{"compound": "chalcopyrite MgGeAs2", "method": "LAK", "cell volume per atom [Å3/atom]": 25.6}
{"compound": "ZnTe", "system": "ε_[001] = +2.4%, uniaxial", "method": "LDA", "cell volume per atom [Å3/atom]": 26.8, "experiment": "unstrained ZnTe (F-43m): volume = 28.08 Å³/atom (diffraction)"}